Computed values

CuCrO2 [R-3m]; r2SCAN+U; mean atomic volume: 10.9 A^3/atom; vs measured: volume = 10.91 Å³/atom (diffraction)
Cu3GaTiSe4 [P-43m]; HSE06; mean atomic volume: 23.6 A^3/atom
triclinic ordered W0.5Mo0.5O3 [P-1]; r2SCAN; mean atomic volume: 13.4 A^3/atom
BaCaSi [F-43m]; r2SCAN+rVV10; mean atomic volume: 36.7 A^3/atom